Calculated properties

We ran SevenNet-0 (machine-learned potential) on ordered GaP0.4As0.4Sb0.2 (R3m, No. 160) and found that its G_Hill is 24.79 GPa, its VRH Young's modulus is 65.12 GPa, its C11 is 91.92 GPa, its C12 is 40.87 GPa, its C13 is 37.45 GPa and its C33 is 108.2 GPa. We ran GGA-PBE on Ti3NbAl2C2 (P-3m1, No. 164) (P-3m1 configuration, 17% heteroatomic pairs) and found that its density of electronic states g(E) within roughly 0.4 eV on either side of the Fermi level is 0.364 states/eV per atom. When MoSSe (P63mc, No. 186) ([1-100] axis strained uniaxially by +1.6%) is calculated with GFN1-xTB (tight binding) (remark: doubtful: it relaxed to a cell whose proportions differ from the given one's by over 8%), the cell volume per atom is 19.1 Å^3/atom. When ordered LiIn0.75Ga0.25Se2 (R3m, No. 160) is calculated with GGA-PBE, the ΔEf is -0.81 eV atom⁻¹. We ran PBE+D3 on CaMg2Sb2 (P-3m1, No. 164) ([1-100] axis strained uniaxially by +1.2%) (remark: doubtful: the cell isn't fully relaxed) and found that its me* is 0.27 m_e. When ordered Sn0.625Ge0.375O (P4mm, No. 99) (P4mm configuration, 17% heteroatomic pairs) is calculated with rVV10, the cell volume per atom is 17.4 Å^3/atom. We ran MEAM (force field) on Fe3Mn (R-3m, No. 166) (remark: without LO-TO splitting) and found that its highest phonon wavenumber at q = 0 (without LO–TO splitting) is 277 cm^-1. We ran GGA-PBE on Zr3CN2 (P-3m1, No. 164) (under biaxial strain of -1.5% in the (11-20) plane) and found that its density of electronic states g(E) within roughly 0.2 eV on either side of the Fermi level is 0.292 states/eV per atom. When Tl2SnGeCl6 (Pm) is calculated with GGA-PBEsol, the cell volume per atom is 28.5 Å^3/atom. We ran GGA-PBEsol on Sc2AlN3 (I4/mmm, No. 139) and found that its mass per unit volume is 4.238 g/cc, its mean nearest-neighbor separation is 2.092 Å, its a is 3.098 Å, its c-axis lattice parameter is 12.97 Å and its mean Al-site bond distance (CN = 6) is 2.151 Å. We ran PBEsol+D3(BJ) on Na2CO3 (C2/m) (remark: doubtful) and found that its hole effective mass (harmonic mean over directions) is 2.860 m_e. We ran LDA on Ti2VMoN2 (Imm2, No. 44) and found that its cell volume per atom is 11.4 Å^3/atom. When ordered CdSnS1.5Te0.5 (Pmmm, No. 47) is calculated with GGA-PBE, the cell volume per atom is 24.7 Å^3/atom. When bcc gold is calculated with LAK, the average Fermi velocity is 14.84 10⁵ m/s, the C11 is 95.58 GPa, the C12 is 101.9 GPa and the C44 is 34.61 GPa. When beta-brass (CuZn) is calculated with LDA, the density of electronic states g(E) within roughly 0.2 eV on either side of the Fermi level is 0.252 states/eV per atom and the average Fermi velocity is 12.80 10⁵ m/s. When ordered SrHf0.5Zr0.5O3 (I4/m, No. 87) (under biaxial strain of -1% in the (001) plane) is calculated with GGA-PBE, the cell volume per atom is 13.8 Å^3/atom. We ran PET-OMat-S (machine-learned potential) on Hf4CN3 (Pm-3m, No. 221) and found that its cell volume per atom is 11.9 Å^3/atom. When ordered Cd0.5Zn0.5S0.5Se0.5 (P3m1, No. 156) (+3.6% [0001] uniaxial strain, lateral dimensions fixed) is calculated with PET-OMAD-S (machine-learned potential) (remark: without LO-TO splitting), the highest phonon wavenumber at q = 0 (without LO–TO splitting) is 253 cm^-1. When ZnCdTe2 (R3m) (+2.25% biaxial strain in the (0001) plane, other dimensions held) is calculated with bond-order (force field), the strain-induced change in total energy is 10.21 meV/atom and the average in-plane normal stress (+ tensile, − compressive) is 2.212 GPa. We ran LDA on GeIn2S2Te2 (R3m, No. 160) and found that its cell volume per atom is 24.1 Å^3/atom. We ran GGA-PBEsol on ordered In0.5Ga0.5Te (I4/mcm, No. 140) (under biaxial strain of +3.6% in the (001) plane) (remark: without LO-TO splitting) and found that its highest phonon wavenumber at q = 0 (without LO–TO splitting) is 219 cm^-1. We ran GGA-PBEsol on Al3PAsSb (Imm2, No. 44) and found that its min. optical phonon freq. at Γ (imag. as negative) is 68.67 cm^-1. When B2 YZn (Pm-3m, No. 221) is calculated with GGA-PBEsol, the a is 3.520 Å, the mass per unit volume is 5.874 g/cc and the mean nearest-neighbor separation is 3.048 Å. In the lab, it shows a = 3.577 Å (CsCl type, 298 K). We ran GGA-PBEsol on NbWAl6 (Cmmm, No. 65) (remark: without LO-TO splitting) and found that its highest phonon wavenumber at q = 0 (without LO–TO splitting) is 401 cm^-1. When a 2D form of VSSe is calculated with PW91 (remark: doubtful), the ionization potential (IP) is 5.41 eV. We ran GGA-PBE on CsCl-type RbI (Pm-3m) and found that its ε∞ (isotropic average) is 3.146. Experimentally, RbI (Fm-3m) has an electronic permittivity of 2.58 (squared refractive index extrapolated from visible to infinite wavelength). When Co3Al5 (Pm) is calculated with PET-OMat-S (machine-learned potential), the bulk modulus B0 is 134 GPa. When ZrTi4N5 (I4/m) (-4.5% uniaxial strain along [100]) is calculated with GGA-PBE, the density of electronic states g(E) within roughly 0.2 eV on either side of the Fermi level is 0.401 states/eV per atom. When HfTiTaN3 (P-3m1) (-0.75% biaxial strain in the (0001) plane) is calculated with LDA (remark: doubtful), the strain-induced change in total energy is 1.828 meV/atom. When Zn4S3Se (P3m1) (+2% uniaxial strain along [11-20]) is calculated with HSE06@PBE, the theoretical band gap is 2.64 eV. We ran CHGNet 0.3.0+D3(BJ) (machine-learned potential) on 2H-WSe2 (P63/mmc) (+3% uniaxial strain along [11-20]) and found that its cell volume per atom is 20.2 Å^3/atom. As measured, unstrained WSe2 (P63/mmc) has a volume of 20.15 Å³/atom (diffraction). We ran HSEsol on ordered MoS0.25SeTe0.75 (Pm, No. 6) and found that its theoretical band gap is 1.10 eV.